Computed values

We ran r2SCAN on pentlandite-type Co9Se8 and found that its average volume per atom is 16.6 A^3/atom. When the random-alloy phase of SrHfxSn1−xO3 (x = 0.75) (I4/mcm) is calculated with r2SCAN (remark: The cell didn't keep the structure that is given, since the atoms of one kind of site moved 0.32 Å together, so its values are those of a distorted form), the average volume per atom is 13.6 A^3/atom. Experiment gives GeP (C2/m) a volume of 20.75 Å³/atom (90 K, diffraction). We ran r²SCAN+rVV10 on GeP (P-3m1) and found that its average volume per atom is 21.8 A^3/atom. When the random-alloy phase of LuxSc1−xVO4 (x = 0.375) (I41/amd) is calculated with r2SCAN, the average volume per atom is 12.1 A^3/atom. When F4Mn (Cmce) is calculated with r²SCAN+U+rVV10, the average volume per atom is 11.2 A^3/atom. When a random alloy of Fe0.5Rh0.5Ga3 (P42/mnm) is calculated with r2SCAN, the average volume per atom is 16.5 A^3/atom. We ran r2SCAN on the random-alloy phase of Cu2CdSiSe1.5S2.5 (Pmn21) and found that its average volume per atom is 20.3 A^3/atom. We ran r2SCAN on the random-alloy phase of (InxGa1−x)2O3 (x = 0.375) (R-3c) and found that its average volume per atom is 10.8 A^3/atom.